* Ni₂Pt₃(100) surface [P-1]: RPBE DFT-RPBE adsorption energy E_ads of H -0.37 eV, DFT-RPBE adsorption energy E_ads of S -1.409 eV, RPBE adsorption energy difference E_ads(H) − E_ads(S) 1.04 eV
* Mn₂Fe₅Al(114) surface [I4/mmm], slab: large: r2SCAN E_ads(H) from r2SCAN -0.658 eV
* Ca₂Ni₃Si₂(001) surface [Pmma], spin-unpolarized: r2SCAN electron work function 2.97 eV
* MgHg₄Te₅ [I-4]: G0W0 from r²SCAN theoretical QP gap at the G0W0 level 0.61 eV
* CoSi₂₆C₂₇ [F-43m]: r2SCAN ρ 3.31 g/cm^3, energy above the convex hull of competing phases 68 meV per atom, cohesive energy 6.37 eV per atom, D(E_F) 0.04 per eV per atom
* SrNi2(AsO4)2 [R-3]: r²SCAN+U O vacancy formation energy E_vac at the surface 2.62 eV
* Y₂CoNi₅ [R3m]: r2SCAN K_0 137 GPa
* Pr₂VSbO₈ [I-4m2]: r2SCAN shear modulus 40 GPa, elastic modulus 107 GPa
* RbAuSeS₂ [C2/c]: r2SCAN formation enthalpy -0.55 eV per atom
* tetragonal BiOBr: the single-layer tool (HSE06, on r²SCAN+rVV10's structure) free-standing single-layer band gap calculated with the HSE06 hybrid functional 3.38 eV
* Th₅AsS₄ [Immm]: r2SCAN total magnetic moment per atom 0.00 μB per atom
* CuInSnS₄ [P4₃22]: r²SCAN+rVV10 shear modulus 36 GPa, elastic modulus 94 GPa
* Sc₄TiN₅ [I4/mmm]: RPBE DFT-RPBE adsorption energy E_ads of N 0.98 eV
* ScPtSi(210) surface [Pnma]: r2SCAN surface energy per unit area 1.67 J/m^2
* MgInGaS₄ [I-4]: r²SCAN+U, scaled to measurement r²SCAN+U emission energy E_em of Mn²⁺ 2.12 eV
* rutile TiO2 [P42/mnm]: r²SCANh volume per atom 10.3 A^3/atom; vs lab value: volume 10.41 Å³/atom (diffraction)
* NbV₃C₂ [Imma]: r²SCAN+rVV10 total magnetic moment per atom 0.00 μB per atom
* Ac₃Cu(041) surface [Cmcm]: r2SCAN surface energy per unit area 0.71 J/m^2
* Bi₂GeS₄ [R-3m]: r2SCAN abs(E_c↑ − E_c↓) 0.00 eV, CB to CB+1 separation ΔE at the CBM k-point 0.97 eV, minimum splitting between the top two valence bands near the VBM 0.69 eV, smallest principal effective mass of holes 0.37 m_e, largest principal effective mass of holes 0.48 m_e, magnitude of the exchange splitting of the valence band edge 0.00 eV
* alpha-MgH2 [P42/mnm], (100) surface: r2SCAN surface energy per unit area 0.65 J/m^2
* Pd(111) surface: r2SCAN (remark: on (111)) energy barrier for H₂O dissociation from the molecularly adsorbed state (r²SCAN) 1.19 eV, energy barrier for dissociating gaseous H₂O on the surface (r²SCAN) 0.83 eV, dissociative chemisorption energy of H₂O with fragments on neighbouring sites at the r²SCAN level 0.22 eV, r2SCAN saddle-point energy for H₂O dissociation 0.829 eV
* NdMg₄Ga₂ [Cmmm]: r2SCAN shear modulus 35 GPa, elastic modulus 86 GPa
* CdZnTe₂ [I-42d]: HSE06+D3 theoretical bandgap 2.00 eV
* CsK(ClO4)2 [R-3m]: r2SCAN hole polaron level above the VBM 2.78 eV, hole self-trapping energy 1.148 eV
* LiZrGa₂ [P4/mmm]: r2SCAN formation enthalpy -0.53 eV per atom
* laitakarite (Bi₄Se₃): r²SCAN+D4 theoretical bandgap 0.00 eV
* Sc₈NiIn₂₃ [P4/mmm]: r2SCAN shear modulus 35 GPa, elastic modulus 90 GPa
* BaSr7Cu16Si8Se32 [I222], (121) surface: r2SCAN surface energy per unit area 0.37 J/m^2
* K₄SiSe₄ [P4₂/nmc]: r²SCAN+rVV10 K_0 22 GPa
* alpha-quartz SiO₂ [P3₂21], spin-unpolarized: HSE06 volume per atom 13.0 A^3/atom; vs lab value: SiO2 (P3221): volume 12.55 Å³/atom (diffraction)
* ZnIn₂GeN₄ [Pc]: r2SCAN DOS effective mass of electrons m_de 0.11 m_e, hole density-of-states effective mass 1.27 m_e, smallest splitting between the lowest and next conduction bands near the conduction band minimum 2.70 eV, electron effective mass in the lightest direction 0.11 m_e, largest principal value of the conduction-band effective mass tensor 0.12 m_e, abs(E_c↑ − E_c↓) 0.00 eV
* YPt5 [P6/mmm], (30-31) surface: r2SCAN surface energy per unit area 1.63 J/m^2